formula & symmetry & system & method & remark & result & experiment \\
\hline
InAl3P4 & Pmm2 & - & GGA-PBEsol & - & atomic volume 21.6 Å3/atom & - \\
cubic cesium potassium iridium oxide (Cs$_2$KIrO$_6$) & No. 225 & - & BLYP & - & calculated E$_{gap}$ 0.65 eV & - \\
hexagonal rubidium scandium oxide (RbScO$_2$) & No. 194 & at 1.5 GPa & GGA-PBEsol & - & atomic volume 14.1 Å3/atom & RbScO2 (P63/mmc) at ambient pressure: volume 14.63 Å³/atom (diffraction) \\
orthorhombic intermetallic CaScNi$_2$Al$_4$ & No. 38 & - & GGA-PBEsol & without LO-TO splitting & top zone-centre optical mode 362 cm-1 & - \\
orthorhombic intermetallic WRu & No. 51 & - & PBEsol+DMFT & - & largest local d moment surviving at long times in the paramagnet 0.071 Bohr magnetons; max. d-shell μ$_{inst}$ 1.521 Bohr magnetons; quasiparticle mass renormalisation 1.072 & - \\
tetragonal intermetallic Ta$_3$W$_2$V & No. 123 & - & GGA-PBEsol & - & bulk modulus B 237 GPa & - \\
Sc6Sb2PS3 & C2/m & - & GGA-PBEsol & - & atomic volume 19.6 Å3/atom & - \\
2H-CuAlO$_2$ & - & -3.6% biaxial strain in the (11-20) plane, other dimensions held & r2SCAN+D3(BJ)-ATM & - & ε$_s$ 8.9 & unstrained CuAlO2 (R-3m): static permittivity 9.3 (single crystal, in the basal plane, infrared reflectance and fringe fit) \\
orthorhombic indium gallium phosphide (InGaP$_2$) & No. 26 & - & DFT-LDA & - & calculated E$_{gap}$ 0.90 eV & InGaP2 (phase not stated): band gap 1.86 eV (lattice-matched to GaAs; varies with ordering) \\
tetragonal scandium gallium aluminum nitride (ScGaAlN$_3$) & No. 107 & - & GGA-PBEsol & - & bulk modulus B 224 GPa & - \\
tetragonal intermetallic V$_3$Al & No. 123 & - & HSE & - & density of states within about 0.4 eV of the Fermi energy 0.519 states/eV per atom & - \\
tetragonal NaLiTeO$_4$ & No. 82 & +2.4% uniaxial strain along [110] & PBEsol+D3(BJ) & - & atomic volume 15.4 Å3/atom & - \\
tetragonal cadmium zinc tin selenide (CdZnSnSe$_4$) & No. 82 & - & r2SCAN+D3(BJ) & - & ε$_s$ 10.4 & - \\
orthorhombic NiGe & - & -0.8% biaxial strain in the (010) plane & mBEEF & - & density of states within about 0.2 eV of the Fermi energy 0.298 states/eV per atom & - \\
cubic intermetallic VNi$_5$ & No. 216 & - & SevenNet-0 (machine-learned potential) & - & v$_L$ (polycrystal) 5.496 km s⁻¹; shear sound speed (polycrystalline) 2.665 km s⁻¹; θ$_D$ from elastic constants 395.5 K & - \\
SnIn2Se4 & R-3m & - & r2SCAN+rVV10 & - & density of states within about 0.2 eV of the Fermi energy 0.072 states/eV per atom & - \\
tetragonal intermetallic TiAu$_2$Zn & No. 123 & - & OFR2 & - & atomic volume 15.9 Å3/atom & - \\
Mg2CdSe3 & Cmc21 & - & HSE & doubtful: it includes the strain energy of another functional's geometry & mixing energy relative to CdSe and MgSe in the P63mc structure 0.675 meV per atom & - \\
hexagonal Sr$_3$BPO$_3$ & No. 194 & - & r²SCAN & - & min. optical phonon freq. at Γ (imag. as negative) 62.77 cm-1; mean electronic dielectric constant ε$_∞$ 4.386; directionally averaged long-wavelength refractive index 2.094; optical anisotropy Δn (n$_e$ − n$_o$) -0.086 & - \\
CdHg3O4 & Pm & - & rVV10 & - & ΔE$_f$ -0.57 eV atom⁻¹ & - \\
trigonal titanium tantalum gallium carbide (TiTaGaC) & No. 164 & -3% biaxial strain in the (0001) plane & HSE & without LO-TO splitting & top zone-centre optical mode 741 cm-1 & - \\
trigonal Y$_3$As$_2$Bi & No. 164 & -0.8% biaxial strain in the (0001) plane & HSE & - & atomic volume 26.4 Å3/atom & - \\
hexagonal scandium molybdenum tin nitride (ScMoSnN) & No. 186 & - & WC & - & density of states within about 0.2 eV of the Fermi energy 0.322 states/eV per atom & - \\
tetragonal hafnium tantalum carbide (Hf$_3$TaC$_4$) & No. 123 & - & MS1 & - & ΔE$_f$ -0.87 eV atom⁻¹ & - \\